DFT results

At the HSE06+D3 level, CBrN (space group P4/nmm) shows a calculated energy band gap of 6.55 eV.
According to PBEsol, Sc2Ti2BiSb (space group I4mm) has an average volume per atom of 20.9 A^3/atom.
At the r2SCAN+D3(BJ) level, Zn$_{2}$SeO (space group P$\bar{4}$m2) (remark: doubtful) shows a hole effective mass m$_{h}$* harmonically averaged over directions of 0.681 mₑ.
According to r²SCAN, TiC (space group P$\bar{6}$m2) (remark: doubtful) has an average v$_{F}$ of 2.524 10⁵ m/s.
According to mBJ, BaZnO$_{2}$ (space group P4/nmm) has a photon energy at which the absorption coefficient reaches 10 μm⁻¹ of 4.995 eV, a 589 nm reflectivity of 10.54 %, an optical constant n at 589 nm of 1.962, an extinction coefficient at 589 nm of 0.000, an optical constant n at 193 nm of 2.382 and an extinction coefficient at 193 nm of 0.581.
According to PET-OMat-S (machine-learned potential), Pt$_{5}$Cu (space group P4/mmm) has an average volume per atom of 15.0 A^3/atom.
According to r²SCAN, CoAlSn (space group Pnma) has an average volume per atom of 16.4 A^3/atom.
At the r2SCAN+D3(BJ) level, monoclinic NbTe$_{2}$ shows an average volume per atom of 26.3 A^3/atom. In the lab, it shows a volume of 26.20 Å³/atom (diffraction).
At the PET-MAD-S 1.6+D3(BJ) (machine-learned potential) level, CsRbLi2SSe (space group Amm2) shows a heat of formation of -1.22 eV/atom.
According to HSE06, Ga3AlN3P (space group R3m) has an a-axis lattice constant of 6.656 Å, a c-axis lattice parameter of 8.223 Å, a crystal density of 4.880 g/cm^3, a ⟨d$_{NN}$⟩ of 1.998 Å, a minimum first-shell distance around P of 2.205 Å and a longest P bond length in the first coordination shell of 2.228 Å.
According to LDA, Fe$_{2}$Co$_{3}$PtNi$_{2}$ (space group Cmmm) has a total magnetic moment per atom of 1.41 Bohr magnetons per atom.
At the r²SCAN level, bcc V (+1.5% uniaxial strain parallel to [111]) shows a calculated energy band gap of 0.00 eV. Measurements on unstrained V (Im-3m) find a band gap of 0 eV (a metal, no gap).
According to PBEsol, Pd$_{2}$Sn$_{3}$Pb (space group Pn$\bar{3}$m) (remark: without LO-TO splitting) has a highest Γ-point phonon frequency of 155 cm-1.
At the r²SCAN level, Cu3AgZn (space group C2/c) shows a ⟨d$_{NN}$⟩ (Ag site, 12-fold coordination) of 2.655 Å.
At the r²SCAN level, Ga$_{2}$Al$_{3}$As$_{4}$Sb (space group Imm2) shows a calculated minimum direct band gap of 1.159 eV.
At the SevenNet-0 (machine-learned potential) level, La$_{2}$YIn$_{3}$S$_{6}$ (space group C2/m) shows an average volume per atom of 27.6 A^3/atom.
According to r²SCAN, L12 CrPt$_{3}$ (-3% (110) biaxial strain) has a total magnetic moment per atom of 0.73 Bohr magnetons per atom. Experiment gives unstrained CrPt3 (Cu3Au type, Pm-3m) a saturation moment per atom of 0.545 μB (0 K, ordered state).
At the HSE12s level, CaYLi2In2 (space group P-3m1) shows an average volume per atom of 25.7 A^3/atom.
According to LDA, ZnAl2SnN4 (space group Pm) (+2% biaxial strain in the (001) plane, other dimensions held) has a calculated minimum direct band gap of 0.876 eV.
At the HSE06 level, Pt$_{5}$Ag (space group P4/mmm) (+1.6% (100) biaxial strain) shows an average volume per atom of 15.7 A^3/atom.
At the PBEsol level, MgCuAgZn$_{6}$ (space group Cm) (-0.75% (010) biaxial strain) shows an average volume per atom of 14.3 A^3/atom.
At the r²SCAN level, Y5ScNi2Zn4 (space group C2/m) (+3% biaxial strain in the (001) plane) shows an electronic DOS in a window of about ±0.4 eV centered on the Fermi energy of 0.656 states/eV per atom, a strain-induced change in total energy of 14.85 meV atom⁻¹ and an average in-plane stress (tensile positive) of 3.697 GPa.
At the r2SCAN+rVV10 level, FeMoSe$_{4}$Cl (space group P4/nmm) (remark: doubtful) shows an average volume per atom of 28.0 A^3/atom.
According to optB88-vdW, In$_{2}$GaAl$_{2}$As$_{5}$ (space group I$\bar{4}$m2) (remark: doubtful: the gap is so narrow that the bands may be inverted) has a hole effective mass m$_{h}$* harmonically averaged over directions of 0.058 mₑ.
At the HSE06 level, PbSnO3 (space group R-3c) shows a calculated minimum direct band gap of 3.849 eV and a median optical excitation energy of 7.797 eV. Experiment gives PbSnO3 (Fd-3m) a band gap of 2.8 eV (powder, UV-vis diffuse reflectance).
According to HSE06, Hf$_{6}$CN$_{2}$ (space group P$\bar{3}$1m) (-0.5% (10$\bar{1}$0) biaxial strain) has an electronic DOS in a window of about ±0.2 eV centered on the Fermi energy of 0.588 states/eV per atom, a strain-induced change in total energy of 1.066 meV atom⁻¹ and an average in-plane stress (tensile positive) of -2.123 GPa.
According to r2SCAN+rVV10+SOC, Sc$_{2}$BiSbS$_{6}$ (space group Cm) (remark: doubtful: it includes the strain energy of another functional's geometry) has a heat of formation of -1.27 eV/atom.
According to rev-vdW-DF2, BaNi2Ga (space group P63/mmc) has a calculated energy band gap of 0.00 eV.
At the PBEsol level, CsInZnF6 (space group P312) shows a B$_{0}$ of 32 GPa.
At the TPSS level, NbTa$_{2}$Fe$_{3}$ (space group P4/mmm) shows a calculated energy band gap of 0.00 eV.
According to LDA, C14H10N2 (space group P21/c) has a calculated minimum direct band gap of 2.523 eV.
According to r2SCAN+SOC, Pd$_{3}$S (space group Cmcm) (-3% uniaxial strain parallel to [100]) has an electronic DOS in a window of about ±0.2 eV centered on the Fermi energy of 0.336 states/eV per atom.